{"formula": "AlAsGaIn2N3", "sg": "Cm", "xc": "r2SCAN", "volume per atom [Å³/atom]": 15.8}
{"formula": "LuSTe3Tl2Y", "sg": "Pm", "xc": "WC", "volume per atom [Å³/atom]": 30.6}
{"formula": "AlCdSbSe", "sg": "R3m", "xc": "PBEsol", "volume per atom [Å³/atom]": 28.5}
{"formula": "Sr3BN3", "sg": "P4/mmm", "xc": "WC", "volume per atom [Å³/atom]": 17.1}
{"formula": "Ge2Si3Sn", "sg": "I-4m2", "xc": "PET-MAD-S 1.6 (machine-learned potential)", "volume per atom [Å³/atom]": 23.2}
{"formula": "AsMg2O6Sb", "sg": "Cmcm", "xc": "r2SCAN", "volume per atom [Å³/atom]": 13.0}
{"formula": "HfS4Se2Sn2", "sg": "Cm", "xc": "PET-OMAD-S+D3(BJ) (machine-learned potential)", "volume per atom [Å³/atom]": 21.9}
{"formula": "AsB2In2P3", "sg": "Pm", "xc": "LDA", "volume per atom [Å³/atom]": 17.7}
{"formula": "MgOSc3", "sg": "Pm-3m", "xc": "MACE-MPA-0 (machine-learned potential)", "volume per atom [Å³/atom]": 18.5}
{"formula": "AgCuHf2", "sg": "P4/mmm", "xc": "WC", "volume per atom [Å³/atom]": 17.6}
{"formula": "RhCu2Ga", "sg": "P4/mmm", "case": "+1% uniaxial strain along [110]", "xc": "HSE06", "volume per atom [Å³/atom]": 12.9}
{"formula": "Hf2N4NbTa", "sg": "P3m1", "xc": "PBEsol", "volume per atom [Å³/atom]": 10.9}
{"formula": "Ag5ScSr", "sg": "I-4m2", "xc": "HSE06", "volume per atom [Å³/atom]": 21.9}
{"formula": "Sc2TeS", "sg": "R3m", "case": "+2% biaxial strain in the (11-20) plane", "xc": "PBEsol", "volume per atom [Å³/atom]": 20.8}
{"formula": "N10Nb5Ta", "sg": "Cm", "xc": "PET-OMat-S (machine-learned potential)", "volume per atom [Å³/atom]": 13.2}
{"formula": "In3AlSb4", "sg": "Pmm2", "xc": "HSE06", "volume per atom [Å³/atom]": 33.5}
{"formula": "AgInSe4Sn", "sg": "I-4", "xc": "SCAN+rVV10", "volume per atom [Å³/atom]": 27.7}
{"formula": "CCuNS", "sg": "P6_3mc", "xc": "vdW-DF2", "volume per atom [Å³/atom]": 18.9, "experimental value": "CCuNS (Pbca): volume = 16.53 Å³/atom (diffraction)"}
{"formula": "Rb2HfCl6", "sg": "P-3m1", "xc": "r2SCAN", "volume per atom [Å³/atom]": 28.9}
{"formula": "Rb2FCl", "sg": "R-3m", "xc": "HSE06", "volume per atom [Å³/atom]": 29.3}
{"formula": "BaAg2GeSSe3", "sg": "P1", "xc": "HSE06", "volume per atom [Å³/atom]": 26.5}
{"formula": "MgTe", "sg": "Fm-3m", "xc": "PBEsol", "volume per atom [Å³/atom]": 25.8, "experimental value": "MgTe (P63mc): volume = 33.00 Å³/atom (diffraction)"}
{"formula": "AlMnSn", "sg": "Pnma", "xc": "PET-OMat-S (machine-learned potential)", "volume per atom [Å³/atom]": 15.8}
{"formula": "AgO2Sb", "sg": "C2/c", "xc": "MACE-MPA-0 (machine-learned potential)", "remark": "doubtful: it relaxed to a cell whose proportions differ from the given one's by over 8%", "volume per atom [Å³/atom]": 19.0}
{"formula": "CdZn3Te4", "sg": "Amm2", "xc": "PBEsol", "volume per atom [Å³/atom]": 29.4}
{"formula": "S5SeSn2V", "sg": "P3m1", "xc": "BEEF-vdW", "remark": "doubtful: it relaxed to a cell whose proportions differ from the given one's by over 8%", "volume per atom [Å³/atom]": 24.2}
{"formula": "NaSe", "sg": "Immm", "xc": "PBEsol", "volume per atom [Å³/atom]": 24.7}
{"formula": "As2In4NP", "sg": "R3m", "case": "[1-100] axis strained uniaxially by -1%", "xc": "HSE06", "volume per atom [Å³/atom]": 24.2}
{"formula": "C2TaTi", "sg": "P4/mmm", "xc": "PBEsol", "volume per atom [Å³/atom]": 10.5}
{"formula": "InSb2ScTe6", "sg": "R3m", "xc": "rVV10", "volume per atom [Å³/atom]": 33.0}
{"formula": "B5InP6", "sg": "R3", "xc": "r2SCAN", "volume per atom [Å³/atom]": 13.6}
{"formula": "CaCdCu4O6", "sg": "Pmm2", "case": "+3% (100) biaxial strain", "xc": "r2SCAN+SOC", "volume per atom [Å³/atom]": 12.5}